Calculated properties

TaV3P4 (space group Cm) / SevenNet-l3i5 (machine-learned potential) / Hill-averaged shear modulus GH: 75.26 GPa / Young's modulus (Voigt–Reuss–Hill average): 198.2 GPa / highest Γ-point phonon frequency of the simulation cell: 388.9 1/cm
Fe2TeSO8F2 (space group No. 5) / SevenNet-0 (machine-learned potential) (remark: not the ground state) / Hill-averaged shear modulus GH: 29.06 GPa / Young's modulus (Voigt–Reuss–Hill average): 71.65 GPa / highest Γ-point phonon frequency of the simulation cell: 1013 1/cm / enthalpy of mixing ΔH_mix from the C2/c end members FeTeO4F and FeSO4F: 16.75 meV per atom / ν (Hill average): 0.233 / vL (polycrystal): 4.668 km/s
Ca3Ag3P2As (space group P-62m) / PET-MAD-S 1.6 (machine-learned potential) / Hill-averaged shear modulus GH: 41.73 GPa / Young's modulus (Voigt–Reuss–Hill average): 104.1 GPa / elastic stiffness c11: 119.6 GPa / elastic stiffness c12: 39.67 GPa / elastic stiffness c13: 43.42 GPa / elastic stiffness c33: 128.1 GPa
MoW2O9 (space group Cmmm) / PBE+U / Hill-averaged shear modulus GH: 109.1 GPa / Young's modulus (Voigt–Reuss–Hill average): 269.7 GPa / ν (Hill average): 0.236 / vL (polycrystal): 7.586 km/s / polycrystalline shear wave velocity: 4.458 km/s / ΘD (elastic): 592.4 K
Ti7CN6 (space group No. 166) / SevenNet-l3i5 (machine-learned potential) / Hill-averaged shear modulus GH: 150.0 GPa / Young's modulus (Voigt–Reuss–Hill average): 383.6 GPa / elastic stiffness c11: 479.1 GPa / elastic stiffness c12: 186.0 GPa / elastic stiffness c13: 196.8 GPa / elastic stiffness c33: 478.0 GPa
chalcopyrite BeGeAs2 / PET-OMat-S (machine-learned potential) / Hill-averaged shear modulus GH: 48.88 GPa / Young's modulus (Voigt–Reuss–Hill average): 118.0 GPa / elastic stiffness c11: 113.2 GPa / elastic stiffness c12: 45.14 GPa / elastic stiffness c13: 42.31 GPa / elastic stiffness c33: 116.9 GPa
GePb3C3Sn (space group Pmm2) / MACE-MPA-0 (machine-learned potential) / Hill-averaged shear modulus GH: 34.62 GPa / Young's modulus (Voigt–Reuss–Hill average): 90.65 GPa / highest Γ-point phonon frequency of the simulation cell: 468.9 1/cm / ν (Hill average): 0.309 / vL (polycrystal): 3.837 km/s / polycrystalline shear wave velocity: 2.017 km/s
Ni4La2SiGe3 (space group No. 38) / PET-OMat-S (machine-learned potential) / Hill-averaged shear modulus GH: 44.35 GPa / Young's modulus (Voigt–Reuss–Hill average): 116.7 GPa / highest Γ-point phonon frequency of the simulation cell: 321.3 1/cm / enthalpy of mixing ΔH_mix from the I4/mmm end members LaNi2Ge2 and LaNi2Si2: -3.290 meV per atom / ν (Hill average): 0.316 / vL (polycrystal): 4.745 km/s
K4SbP2 (space group No. 63) / PET-MAD-S 1.6 (machine-learned potential) / Hill-averaged shear modulus GH: 11.82 GPa / Young's modulus (Voigt–Reuss–Hill average): 29.72 GPa / highest Γ-point phonon frequency of the simulation cell: 324.2 1/cm / enthalpy of mixing ΔH_mix from the Cmcm end members K4Sb3 and K4P3: 43.27 meV per atom / ν (Hill average): 0.257 / vL (polycrystal): 3.846 km/s
Ge4STe3 (space group No. 8) / DFT (PBE) / Hill-averaged shear modulus GH: 20.96 GPa / Young's modulus (Voigt–Reuss–Hill average): 51.39 GPa / ν (Hill average): 0.226
Cs3P2Br7Cl2 (space group No. 8) / SevenNet-0 (machine-learned potential) / Hill-averaged shear modulus GH: 2.84 GPa / Young's modulus (Voigt–Reuss–Hill average): 7.58 GPa / highest Γ-point phonon frequency of the simulation cell: 418.1 1/cm / enthalpy of mixing ΔH_mix from the P-3m1 end members Cs3P2Cl9 and Cs3P2Br9: -15.46 meV per atom / ν (Hill average): 0.334 / vL (polycrystal): 1.815 km/s
NbTaAsP (space group No. 44) / PET-OMat-S (machine-learned potential) / Hill-averaged shear modulus GH: 99.93 GPa / Young's modulus (Voigt–Reuss–Hill average): 253.3 GPa
IrTi3Hf4Si8 (space group No. 6) / PET-OMat-S (machine-learned potential) / Hill-averaged shear modulus GH: 75.47 GPa / Young's modulus (Voigt–Reuss–Hill average): 194.2 GPa / ν (Hill average): 0.286 / vL (polycrystal): 5.505 km/s / polycrystalline shear wave velocity: 3.011 km/s / ΘD (elastic): 397.6 K
PdIr2PtGe2Si2 (space group No. 6) / MACE-MPA-0 (machine-learned potential) / Hill-averaged shear modulus GH: 67.91 GPa / Young's modulus (Voigt–Reuss–Hill average): 180.3 GPa / highest Γ-point phonon frequency of the simulation cell: 356.7 1/cm / enthalpy of mixing ΔH_mix from the Pm end members PtPd3Ge2Si2 and PtIr3Ge2Si2: -7.268 meV per atom / ν (Hill average): 0.327 / vL (polycrystal): 4.716 km/s
HgCd4Te3Se2 (space group No. 44) / Stillinger-Weber (force field) / Hill-averaged shear modulus GH: 21.68 GPa / Young's modulus (Voigt–Reuss–Hill average): 56.27 GPa / highest Γ-point phonon frequency of the simulation cell: 233.7 1/cm / enthalpy of mixing ΔH_mix from the Imm2 end members Cd4HgTe5 and Cd4HgSe5: 13.95 meV per atom / ν (Hill average): 0.297 / vL (polycrystal): 3.454 km/s
Ti3MoN2 (space group Imm2) / PET-MAD-S 1.6 (machine-learned potential) / Hill-averaged shear modulus GH: 103.2 GPa / Young's modulus (Voigt–Reuss–Hill average): 264.9 GPa / ν (Hill average): 0.284 / vL (polycrystal): 7.534 km/s / polycrystalline shear wave velocity: 4.137 km/s / ΘD (elastic): 595.0 K
AuAg4Eu (space group No. 65) / MACE-MPA-0 (machine-learned potential) / Hill-averaged shear modulus GH: 25.79 GPa / Young's modulus (Voigt–Reuss–Hill average): 68.28 GPa / highest Γ-point phonon frequency of the simulation cell: 169.9 1/cm / enthalpy of mixing ΔH_mix from the P6/mmm end members EuAu5 and EuAg5: -16.55 meV per atom / ν (Hill average): 0.324 / vL (polycrystal): 3.175 km/s
Al2AsSb (space group No. 8) / SevenNet-l3i5 (machine-learned potential) / Hill-averaged shear modulus GH: 22.86 GPa / Young's modulus (Voigt–Reuss–Hill average): 60.40 GPa / elastic stiffness c11: 86.12 GPa / elastic stiffness c12: 37.99 GPa / elastic stiffness c13: 40.00 GPa / elastic stiffness c33: 100.7 GPa
TiWO4 (space group No. 14) / PET-OMat-S (machine-learned potential) / Hill-averaged shear modulus GH: 92.99 GPa / Young's modulus (Voigt–Reuss–Hill average): 242.7 GPa / ν (Hill average): 0.305 / vL (polycrystal): 6.845 km/s / polycrystalline shear wave velocity: 3.627 km/s / ΘD (elastic): 533.5 K
MgSiO3 (space group No. 12) / rigid-ion Morse (force field) / Hill-averaged shear modulus GH: 81.17 GPa / Young's modulus (Voigt–Reuss–Hill average): 205.1 GPa / ν (Hill average): 0.264 / vL (polycrystal): 8.776 km/s / polycrystalline shear wave velocity: 4.972 km/s / ΘD (elastic): 760.1 K [measured: MgSiO3 (Pbca): Poisson's ratio 0.215 (295 K, Voigt-Reuss-Hill average of measured elastic constants); MgSiO3 (enstatite, Pbca): Debye temperature 734 K (298 K, from elastic constants); MgSiO3 (perovskite, Pnma): shear modulus 175 GPa (298 K), longitudinal speed of sound 11.1 km/s (298 K), transverse speed of sound 6.69 km/s (298 K, isotropic average); MgSiO3 (phase not stated): Young's modulus 90 GPa (ceramic)]
Nb5VSn2 (space group P-4m2) / PET-MAD-S 1.6 (machine-learned potential) / Hill-averaged shear modulus GH: 52.76 GPa / Young's modulus (Voigt–Reuss–Hill average): 140.4 GPa / highest Γ-point phonon frequency of the simulation cell: 220.4 1/cm / enthalpy of mixing ΔH_mix from the Pm-3n end members V3Sn and Nb3Sn: 23.81 meV per atom / ν (Hill average): 0.331 / vL (polycrystal): 4.918 km/s
Ca4PAsI2 (space group No. 12) / PET-MAD-S 1.6 (machine-learned potential) / Hill-averaged shear modulus GH: 21.19 GPa / Young's modulus (Voigt–Reuss–Hill average): 52.66 GPa
Cd3Ir3ThLa2 (space group No. 38) / PET-OMat-S (machine-learned potential) / Hill-averaged shear modulus GH: 30.14 GPa / Young's modulus (Voigt–Reuss–Hill average): 81.80 GPa / highest Γ-point phonon frequency of the simulation cell: 160.5 1/cm / enthalpy of mixing ΔH_mix from the P-62m end members ThIrCd and LaIrCd: -10.63 meV per atom / ν (Hill average): 0.357 / vL (polycrystal): 3.462 km/s
Ta2NbN3 (space group Imm2) / MACE-MPA-0 (machine-learned potential) / Hill-averaged shear modulus GH: 102.8 GPa / Young's modulus (Voigt–Reuss–Hill average): 280.8 GPa / ν (Hill average): 0.366 / vL (polycrystal): 6.340 km/s / polycrystalline shear wave velocity: 2.913 km/s / ΘD (elastic): 434.8 K
Ga6InAlP2As6 (space group No. 8) / PET-OMat-S (machine-learned potential) / Hill-averaged shear modulus GH: 37.36 GPa / Young's modulus (Voigt–Reuss–Hill average): 93.10 GPa / highest Γ-point phonon frequency of the simulation cell: 376.0 1/cm / enthalpy of mixing ΔH_mix from the Pm end members InGa3PAs3 and AlGa3PAs3: 1.810 meV per atom
Ni12Pt2Pd (space group No. 12) / MACE-MPA-0 (machine-learned potential) / Hill-averaged shear modulus GH: 89.49 GPa / Young's modulus (Voigt–Reuss–Hill average): 235.2 GPa / highest Γ-point phonon frequency of the simulation cell: 268.8 1/cm / enthalpy of mixing ΔH_mix from the R-3m end members PdNi4 and PtNi4: -2.100 meV per atom / ν (Hill average): 0.314 / vL (polycrystal): 5.481 km/s
Pb3S2Se (space group No. 164) / DFT (PBEsol) / Hill-averaged shear modulus GH: 31.93 GPa / Young's modulus (Voigt–Reuss–Hill average): 80.87 GPa / elastic stiffness c11: 98.42 GPa / elastic stiffness c12: 29.99 GPa / elastic stiffness c13: 45.01 GPa
LuN (space group No. 225) / DFT (PBE) / Hill-averaged shear modulus GH: 146.0 GPa / Young's modulus (Voigt–Reuss–Hill average): 344.7 GPa / elastic stiffness c11: 367.7 GPa / elastic stiffness c12: 85.48 GPa / elastic stiffness c44: 149.4 GPa / ν (Hill average): 0.180
Hf6CN5 (space group No. 12) / PET-OMat-S (machine-learned potential) / Hill-averaged shear modulus GH: 147.7 GPa / Young's modulus (Voigt–Reuss–Hill average): 370.5 GPa / ν (Hill average): 0.254 / vL (polycrystal): 5.762 km/s / polycrystalline shear wave velocity: 3.308 km/s / ΘD (elastic): 480.2 K
LiK2As (space group No. 63) / DFT (PBE) / Hill-averaged shear modulus GH: 8.73 GPa / Young's modulus (Voigt–Reuss–Hill average): 22.24 GPa
NiAlCu12Ti2 (space group No. 42) / MACE-MPA-0 (machine-learned potential) / Hill-averaged shear modulus GH: 47.45 GPa / Young's modulus (Voigt–Reuss–Hill average): 127.7 GPa / highest Γ-point phonon frequency of the simulation cell: 273.9 1/cm / enthalpy of mixing ΔH_mix from the Pmm2 end members TiCu6Al and TiCu6Ni: -0.041 meV per atom / ν (Hill average): 0.346 / vL (polycrystal): 5.084 km/s
fcc La / MACE-MPA-0 (machine-learned potential) / Hill-averaged shear modulus GH: 16.61 GPa / Young's modulus (Voigt–Reuss–Hill average): 40.20 GPa / elastic stiffness c11: 36.63 GPa / elastic stiffness c12: 16.38 GPa / elastic stiffness c44: 23.14 GPa / ν (Hill average): 0.210 [measured: C11 34.5 GPa (fcc, single crystal, 298 K, metastable fcc phase), C12 20.4 GPa (fcc, single crystal, 298 K, metastable fcc phase), C44 18 GPa (fcc), Poisson's ratio 0.28 (fcc, polycrystal, derived from measured elastic moduli); La (P63/mmc): Young's modulus 38.4 GPa (low reliability); La (dhcp, P63/mmc): shear modulus 14.9 GPa]